[rev-vdW-DF2] SnGeS2 (No. 26), two-dimensional crystal, 2 monolayers: energy of cleavage = 0.55 J m⁻²
[DFT-LDA] InAl5As6 (No. 156) (remark: doubtful: it includes the strain energy of another functional's geometry): E_f = -0.41 eV/atom
[DFT (PBE)] MgZn5S6 (P3m1): cell parameter a = 3.874 Å, cell parameter along the c axis = 19.04 Å
[rev-vdW-DF2] (11-20) Al4BiAs2Sb surface (No. 160), slab thickness = 10.7 Å (remark: doubtful: it includes the strain energy of another functional's geometry): surface energy σ = 0.62 J m⁻²
[SevenNet-l3i5+D3(BJ) (machine-learned potential)] CuInP2Se6 (No. 163): E_f = -0.20 eV/atom
[DFT (PBEsol)] (110) CoNi2Si6 surface (No. 71), slab thickness = 12.3 Å: calculated E_gap = 0.00 eV
[PBEsol+SOC] SrAlGe (P-6m2), (11-20) surface, 8.6 Å film: calculated E_gap = 0.00 eV; vs expt.: bulk SrAlGe (P-6m2): band gap 0 eV (a metal, no gap)
[DFT-LDA] CoBr2Cl (No. 63): mh* (harmonic average over directions) = 3.266 m0
[DFT (PBEsol)] SnGe5N8 (No. 6) (remark: doubtful): mh* (harmonic average over directions) = 4.620 m0
[MACE-MPA-0 (machine-learned potential)] Fe2PtNi9 (No. 65): bulk elastic modulus = 211 GPa
[DFT-LDA] PbHgSSe (No. 156): cell parameter a = 4.283 Å, cell parameter along the c axis = 7.698 Å, density = 7.046 g/cm^3, avg. NN distance rNN = 2.618 Å, avg. distance from Pb to its 4 NNs = 2.831 Å
[DFT (PBEsol)] B2 NiAl (No. 221): volume = 11.7 Å3/atom; vs expt.: volume 11.96 Å³/atom (diffraction)